Calculated properties

[Boltzmann equation in the hybrid HSE06] delafossite YCuO2 (No. 166): relative coherence contribution to the lattice thermal conductivity at 300 K (BTE, HSE06) = 0.00 %, maximum-to-minimum directional phonon thermal conductivity ratio at 300 K from HSE06 = 1.67, smallest principal value of the lattice thermal conductivity tensor at 300 K (HSE06) = 22.05 W/(m·K), average frequency-normalised phonon broadening at 300 K at the HSE06 level = 1.5 %
[Boltzmann equation in the hybrid HSE06] pyrochlore yttrium digermanate (No. 227): relative coherence contribution to the lattice thermal conductivity at 300 K (BTE, HSE06) = 9.38 %, ratio of κ_L along the most conductive direction to that along the least conductive at 300 K (Boltzmann transport, HSE06) = 1.00, min. principal κ_L (300 K, BTE, HSE06) = 6.54 W/(m·K), mode-averaged relative phonon linewidth ⟨Γ/ω⟩ (HSE06 + BTE, 300 K) = 2.60 %, orientation-averaged phonon thermal conductivity at 300 K calculated with the HSE06 hybrid functional = 6.54 W/(m·K)
[Boltzmann equation in the hybrid HSE06] orthorhombic zinc silicon nitride (No. 33): relative coherence contribution to the lattice thermal conductivity at 300 K (BTE, HSE06) = 0.41 %, ratio of κ_L along the most conductive direction to that along the least conductive at 300 K (Boltzmann transport, HSE06) = 1.19, min. principal κ_L (300 K, BTE, HSE06) = 51.24 W/(m·K), average frequency-normalised phonon broadening at 300 K at the HSE06 level = 0.7 %, average κ_L at 300 K (HSE06, BTE) = 54.80 W/(m·K)
[Boltzmann equation in the hybrid HSE06] tetragonal germanium disulphide (GeS2) (No. 122): relative coherence contribution to the lattice thermal conductivity at 300 K (BTE, HSE06) = 1.06 %, maximum-to-minimum directional phonon thermal conductivity ratio at 300 K from HSE06 = 1.24, smallest principal value of the lattice thermal conductivity tensor at 300 K (HSE06) = 7.21 W/(m·K), average frequency-normalised phonon broadening at 300 K at the HSE06 level = 0.6 %, average κ_L at 300 K (HSE06, BTE) = 7.79 W/(m·K)
[Boltzmann equation in the hybrid HSE06] cubic potassium metatantalate (KTaO3) (No. 221): relative coherence contribution to the lattice thermal conductivity at 300 K (BTE, HSE06) = 10.41 %, ratio of κ_L along the most conductive direction to that along the least conductive at 300 K (Boltzmann transport, HSE06) = 1.00, min. principal κ_L (300 K, BTE, HSE06) = 6.39 W/(m·K), mode-averaged relative phonon linewidth ⟨Γ/ω⟩ (HSE06 + BTE, 300 K) = 4.81 %, orientation-averaged phonon thermal conductivity at 300 K calculated with the HSE06 hybrid functional = 6.39 W/(m·K); vs experimental value: thermal conductivity 13.1 W/(m K) (300 K)
[Boltzmann equation in the hybrid HSE06] tetragonal zinc beryllium telluride (ZnBeTe2) (No. 115): relative coherence contribution to the lattice thermal conductivity at 300 K (BTE, HSE06) = 0.20 %, ratio of κ_L along the most conductive direction to that along the least conductive at 300 K (Boltzmann transport, HSE06) = 1.20, min. principal κ_L (300 K, BTE, HSE06) = 18.02 W/(m·K), mode-averaged relative phonon linewidth ⟨Γ/ω⟩ (HSE06 + BTE, 300 K) = 0.50 %, orientation-averaged phonon thermal conductivity at 300 K calculated with the HSE06 hybrid functional = 20.4 W/(m·K)
[Boltzmann equation in the hybrid HSE06] M-LiTa3O8: relative coherence contribution to the lattice thermal conductivity at 300 K (BTE, HSE06) = 19.56 %, maximum-to-minimum directional phonon thermal conductivity ratio at 300 K from HSE06 = 1.36, smallest principal value of the lattice thermal conductivity tensor at 300 K (HSE06) = 2.52 W/(m·K), average frequency-normalised phonon broadening at 300 K at the HSE06 level = 4.1 %, average κ_L at 300 K (HSE06, BTE) = 2.82 W/(m·K)
[Boltzmann equation in the hybrid HSE06] orthorhombic yttrium aluminum oxide (Y3AlO6) (No. 36): relative coherence contribution to the lattice thermal conductivity at 300 K (BTE, HSE06) = 10.28 %, ratio of κ_L along the most conductive direction to that along the least conductive at 300 K (Boltzmann transport, HSE06) = 1.83, min. principal κ_L (300 K, BTE, HSE06) = 3.22 W/(m·K), mode-averaged relative phonon linewidth ⟨Γ/ω⟩ (HSE06 + BTE, 300 K) = 1.99 %, orientation-averaged phonon thermal conductivity at 300 K calculated with the HSE06 hybrid functional = 4.56 W/(m·K)
[Boltzmann equation in the hybrid HSE06] CuHg2AlSe4 (I-4): relative coherence contribution to the lattice thermal conductivity at 300 K (BTE, HSE06) = 8.38 %, ratio of κ_L along the most conductive direction to that along the least conductive at 300 K (Boltzmann transport, HSE06) = 1.04, min. principal κ_L (300 K, BTE, HSE06) = 1.05 W/(m·K), average frequency-normalised phonon broadening at 300 K at the HSE06 level = 4.8 %, average κ_L at 300 K (HSE06, BTE) = 1.06 W/(m·K)
[Boltzmann equation in the hybrid HSE06] monoclinic MgCoGe2O6 (No. 15): relative coherence contribution to the lattice thermal conductivity at 300 K (BTE, HSE06) = 4.61 %, mode-averaged relative phonon linewidth ⟨Γ/ω⟩ (HSE06 + BTE, 300 K) = 1.43 %
[Boltzmann equation in the hybrid HSE06] monoclinic vanadium(IV) oxyfluoride (VOF2) (No. 9): relative coherence contribution to the lattice thermal conductivity at 300 K (BTE, HSE06) = 6.08 %, mode-averaged relative phonon linewidth ⟨Γ/ω⟩ (HSE06 + BTE, 300 K) = 2.40 %
[Boltzmann equation in the hybrid HSE06] MgAlO(BO3) (Ccc2): relative coherence contribution to the lattice thermal conductivity at 300 K (BTE, HSE06) = 49.55 %, ratio of κ_L along the most conductive direction to that along the least conductive at 300 K (Boltzmann transport, HSE06) = 1.08, smallest principal value of the lattice thermal conductivity tensor at 300 K (HSE06) = 1.64 W/(m·K), mode-averaged relative phonon linewidth ⟨Γ/ω⟩ (HSE06 + BTE, 300 K) = 6.95 %, average κ_L at 300 K (HSE06, BTE) = 1.71 W/(m·K)
[Boltzmann equation in the hybrid HSE06] monoclinic Cu2MgSiSe2S2 (No. 5): relative coherence contribution to the lattice thermal conductivity at 300 K (BTE, HSE06) = 2.67 %, ratio of κ_L along the most conductive direction to that along the least conductive at 300 K (Boltzmann transport, HSE06) = 1.15, min. principal κ_L (300 K, BTE, HSE06) = 3.92 W/(m·K), average frequency-normalised phonon broadening at 300 K at the HSE06 level = 3.0 %, average κ_L at 300 K (HSE06, BTE) = 4.20 W/(m·K)
[Boltzmann equation in the hybrid HSE06] rhombohedral potassium lanthanum telluride (KLaTe2) (No. 166): relative coherence contribution to the lattice thermal conductivity at 300 K (BTE, HSE06) = 3.25 %, ratio of κ_L along the most conductive direction to that along the least conductive at 300 K (Boltzmann transport, HSE06) = 2.36, min. principal κ_L (300 K, BTE, HSE06) = 1.21 W/(m·K), mode-averaged relative phonon linewidth ⟨Γ/ω⟩ (HSE06 + BTE, 300 K) = 1.77 %, orientation-averaged phonon thermal conductivity at 300 K calculated with the HSE06 hybrid functional = 2.31 W/(m·K)
[Boltzmann equation in the hybrid HSE06] rhombohedral CoSn(BO3)2 (No. 148): relative coherence contribution to the lattice thermal conductivity at 300 K (BTE, HSE06) = 1.75 %, mode-averaged relative phonon linewidth ⟨Γ/ω⟩ (HSE06 + BTE, 300 K) = 1.02 %
[Boltzmann equation in the hybrid HSE06] orthorhombic mercury beryllium telluride (Hg2BeTe3) (No. 36): relative coherence contribution to the lattice thermal conductivity at 300 K (BTE, HSE06) = 5.80 %, mode-averaged relative phonon linewidth ⟨Γ/ω⟩ (HSE06 + BTE, 300 K) = 3.35 %, average κ_L at 300 K (HSE06, BTE) = 1.26 W/(m·K)
[Boltzmann equation in the hybrid HSE06] tetragonal CuIn2PSe2 (No. 119): relative coherence contribution to the lattice thermal conductivity at 300 K (BTE, HSE06) = 1.03 %, ratio of κ_L along the most conductive direction to that along the least conductive at 300 K (Boltzmann transport, HSE06) = 1.44, min. principal κ_L (300 K, BTE, HSE06) = 6.13 W/(m·K), mode-averaged relative phonon linewidth ⟨Γ/ω⟩ (HSE06 + BTE, 300 K) = 2.47 %, orientation-averaged phonon thermal conductivity at 300 K calculated with the HSE06 hybrid functional = 7.92 W/(m·K)
[Boltzmann equation in the hybrid HSE06] trigonal strontium magnesium antimonide (SrMg2Sb2) (No. 164): relative coherence contribution to the lattice thermal conductivity at 300 K (BTE, HSE06) = 1.05 %, ratio of κ_L along the most conductive direction to that along the least conductive at 300 K (Boltzmann transport, HSE06) = 1.10, min. principal κ_L (300 K, BTE, HSE06) = 6.46 W/(m·K), mode-averaged relative phonon linewidth ⟨Γ/ω⟩ (HSE06 + BTE, 300 K) = 1.01 %, orientation-averaged phonon thermal conductivity at 300 K calculated with the HSE06 hybrid functional = 6.87 W/(m·K)
[Boltzmann equation in the hybrid HSE06] tetragonal magnesium manganese oxide (MgMn5O8) (No. 119): relative coherence contribution to the lattice thermal conductivity at 300 K (BTE, HSE06) = 4.07 %, average frequency-normalised phonon broadening at 300 K at the HSE06 level = 1.5 %
[Boltzmann equation in the hybrid HSE06] rhombohedral Y2CSe (No. 166): relative coherence contribution to the lattice thermal conductivity at 300 K (BTE, HSE06) = 1.56 %, ratio of κ_L along the most conductive direction to that along the least conductive at 300 K (Boltzmann transport, HSE06) = 1.03, min. principal κ_L (300 K, BTE, HSE06) = 8.89 W/(m·K), mode-averaged relative phonon linewidth ⟨Γ/ω⟩ (HSE06 + BTE, 300 K) = 1.80 %, orientation-averaged phonon thermal conductivity at 300 K calculated with the HSE06 hybrid functional = 8.97 W/(m·K)
[Boltzmann equation in the hybrid HSE06] monoclinic gadolinium orthoniobate (GdNbO4) (No. 15): relative coherence contribution to the lattice thermal conductivity at 300 K (BTE, HSE06) = 9.55 %, mode-averaged relative phonon linewidth ⟨Γ/ω⟩ (HSE06 + BTE, 300 K) = 2.58 %
[Boltzmann equation in the hybrid HSE06] scheelite-type sodium lanthanum double tungstate (No. 82): relative coherence contribution to the lattice thermal conductivity at 300 K (BTE, HSE06) = 19.80 %, ratio of κ_L along the most conductive direction to that along the least conductive at 300 K (Boltzmann transport, HSE06) = 1.21, min. principal κ_L (300 K, BTE, HSE06) = 1.39 W/(m·K), mode-averaged relative phonon linewidth ⟨Γ/ω⟩ (HSE06 + BTE, 300 K) = 3.84 %, orientation-averaged phonon thermal conductivity at 300 K calculated with the HSE06 hybrid functional = 1.59 W/(m·K)
[Boltzmann equation in the hybrid HSE06] zinc-blende ZnS (F-43m): relative coherence contribution to the lattice thermal conductivity at 300 K (BTE, HSE06) = 1.01 %, ratio of κ_L along the most conductive direction to that along the least conductive at 300 K (Boltzmann transport, HSE06) = 1.00, min. principal κ_L (300 K, BTE, HSE06) = 35.46 W/(m·K), mode-averaged relative phonon linewidth ⟨Γ/ω⟩ (HSE06 + BTE, 300 K) = 1.93 %, orientation-averaged phonon thermal conductivity at 300 K calculated with the HSE06 hybrid functional = 35.5 W/(m·K); vs experimental value: thermal conductivity 27 W/(m K) (cubic, single crystal, undoped)
[Boltzmann equation in the hybrid HSE06] tetragonal lithium cadmium tin sulfide (Li2CdSnS4) (No. 82): relative coherence contribution to the lattice thermal conductivity at 300 K (BTE, HSE06) = 1.47 %, ratio of κ_L along the most conductive direction to that along the least conductive at 300 K (Boltzmann transport, HSE06) = 1.27, min. principal κ_L (300 K, BTE, HSE06) = 5.35 W/(m·K), mode-averaged relative phonon linewidth ⟨Γ/ω⟩ (HSE06 + BTE, 300 K) = 1.41 %, orientation-averaged phonon thermal conductivity at 300 K calculated with the HSE06 hybrid functional = 5.8 W/(m·K)
[Boltzmann equation in the hybrid HSE06] tetragonal gadolinium orthovanadate (GdVO4) (No. 141): relative coherence contribution to the lattice thermal conductivity at 300 K (BTE, HSE06) = 4.95 %, average frequency-normalised phonon broadening at 300 K at the HSE06 level = 1.9 %
[Boltzmann equation in the hybrid HSE06] rhombohedral rubidium platinum selenide (RbPt2Se3) (No. 166): relative coherence contribution to the lattice thermal conductivity at 300 K (BTE, HSE06) = 5.74 %, ratio of κ_L along the most conductive direction to that along the least conductive at 300 K (Boltzmann transport, HSE06) = 8.46, min. principal κ_L (300 K, BTE, HSE06) = 0.35 W/(m·K), mode-averaged relative phonon linewidth ⟨Γ/ω⟩ (HSE06 + BTE, 300 K) = 1.16 %, orientation-averaged phonon thermal conductivity at 300 K calculated with the HSE06 hybrid functional = 2.11 W/(m·K)
[Boltzmann equation in the hybrid HSE06] orthorhombic yttrium gallium telluride (Y2GaTe) (No. 63): relative coherence contribution to the lattice thermal conductivity at 300 K (BTE, HSE06) = 2.03 %, mode-averaged relative phonon linewidth ⟨Γ/ω⟩ (HSE06 + BTE, 300 K) = 0.71 %
[Boltzmann equation in the hybrid HSE06+D3] rhombohedral Ge3Te4 (No. 166) (remark: relaxed again to a c axis 7% shorter than its try's): relative coherence contribution to the lattice thermal conductivity at 300 K (BTE, HSE06) = 6.78 %, mode-averaged relative phonon linewidth ⟨Γ/ω⟩ (HSE06 + BTE, 300 K) = 1.84 %
[Boltzmann equation in the hybrid HSE06] ilmenite-type zinc metagermanate: relative coherence contribution to the lattice thermal conductivity at 300 K (BTE, HSE06) = 4.26 %, ratio of κ_L along the most conductive direction to that along the least conductive at 300 K (Boltzmann transport, HSE06) = 1.59, min. principal κ_L (300 K, BTE, HSE06) = 6.38 W/(m·K), mode-averaged relative phonon linewidth ⟨Γ/ω⟩ (HSE06 + BTE, 300 K) = 1.85 %, orientation-averaged phonon thermal conductivity at 300 K calculated with the HSE06 hybrid functional = 8.91 W/(m·K)
[Boltzmann equation in the hybrid HSE06] monoclinic Fe2O2(TeO3) (No. 14): relative coherence contribution to the lattice thermal conductivity at 300 K (BTE, HSE06) = 13.76 %, mode-averaged relative phonon linewidth ⟨Γ/ω⟩ (HSE06 + BTE, 300 K) = 2.58 %
[Boltzmann equation in the hybrid HSE06] monoclinic magnesium zinc oxide (MgZn3O4) (No. 8): relative coherence contribution to the lattice thermal conductivity at 300 K (BTE, HSE06) = 0.55 %, maximum-to-minimum directional phonon thermal conductivity ratio at 300 K from HSE06 = 1.19, smallest principal value of the lattice thermal conductivity tensor at 300 K (HSE06) = 30.67 W/(m·K), average frequency-normalised phonon broadening at 300 K at the HSE06 level = 0.9 %, average κ_L at 300 K (HSE06, BTE) = 32.64 W/(m·K)
[Boltzmann equation in the hybrid HSE06] rhombohedral Al3O3N (No. 166): relative coherence contribution to the lattice thermal conductivity at 300 K (BTE, HSE06) = 2.00 %, ratio of κ_L along the most conductive direction to that along the least conductive at 300 K (Boltzmann transport, HSE06) = 1.10, min. principal κ_L (300 K, BTE, HSE06) = 40.24 W/(m·K), mode-averaged relative phonon linewidth ⟨Γ/ω⟩ (HSE06 + BTE, 300 K) = 0.70 %, orientation-averaged phonon thermal conductivity at 300 K calculated with the HSE06 hybrid functional = 41.6 W/(m·K)